{"compound": "Mn3Co6In2Sb", "space_group": "P-3m1", "method": "PET-OMat-S (machine-learned potential)", "cell volume per atom [A^3/atom]": 13}
{"compound": "YScAl₂N₄", "space_group": "Cmmm, orthorhombic", "method": "PBE", "cell volume per atom [A^3/atom]": 11}
{"compound": "Ba₂TiPbO₆", "space_group": "Amm2, orthorhombic", "system": "under biaxial strain of -1.5% in the (001) plane", "method": "PBE", "cell volume per atom [A^3/atom]": 15}
{"compound": "Ti₂WPtSi₄", "space_group": "Pm, monoclinic", "method": "PET-OMat-S (machine-learned potential)", "cell volume per atom [A^3/atom]": 15}
{"compound": "HfZrBr₄Cl₄", "space_group": "P2, monoclinic", "system": "under uniaxial strain of -1.5% in the [100] direction", "method": "PBE+D3(BJ)", "cell volume per atom [A^3/atom]": 30}
{"compound": "lutetium niobate", "space_group": "P4̄m2, tetragonal", "method": "revPBE", "cell volume per atom [A^3/atom]": 12}
{"compound": "ZrSiC₂", "space_group": "R3m, rhombohedral", "system": "under biaxial strain of +2.4% in the (0001) plane", "method": "PBEsol", "cell volume per atom [A^3/atom]": 14}
{"compound": "rutile germania", "system": "under uniaxial strain of +0.75% in the [001] direction", "method": "PBEsol", "cell volume per atom [A^3/atom]": 9, "measured": "unstrained GeO2 (P42/mnm): volume 9.20 Å³/atom (diffraction)"}
{"compound": "TiTaC₂", "space_group": "P4/mmm, tetragonal", "method": "PBE", "cell volume per atom [A^3/atom]": 11}
{"compound": "Pt2Si", "space_group": "P-62m", "system": "at 5 GPa", "method": "r2SCAN", "cell volume per atom [A^3/atom]": 14, "measured": "Pt2Si (I4/mmm) at ambient pressure: volume 15.49 Å³/atom (diffraction)"}
{"compound": "Cu₂ZnO₄", "space_group": "I4₁/amd, tetragonal", "method": "LDA", "cell volume per atom [A^3/atom]": 10}
{"compound": "PtRuNi₂Si₄", "space_group": "Pm, monoclinic", "method": "LDA", "cell volume per atom [A^3/atom]": 13}
{"compound": "MnZnCl₂Br₂", "space_group": "C2/m, monoclinic", "method": "LDA", "cell volume per atom [A^3/atom]": 22}
{"compound": "Ge2SiN4", "space_group": "P21/m", "system": "+1% biaxial strain in the (001) plane", "method": "MACE-MPA-0 (machine-learned potential)", "cell volume per atom [A^3/atom]": 12}
{"compound": "gallium phosphide", "space_group": "P6̄m2, hexagonal", "method": "PBE", "cell volume per atom [A^3/atom]": 18, "measured": "GaP (F-43m): volume 20.24 Å³/atom (diffraction)"}
{"compound": "STO", "space_group": "P6₃/mmc, hexagonal", "system": "under uniaxial strain of -1% in the [11̄00] direction", "method": "rigid-ion Morse (force field)", "cell volume per atom [A^3/atom]": 13, "measured": "unstrained SrTiO3 (Pm-3m): volume 11.85 Å³/atom (diffraction)"}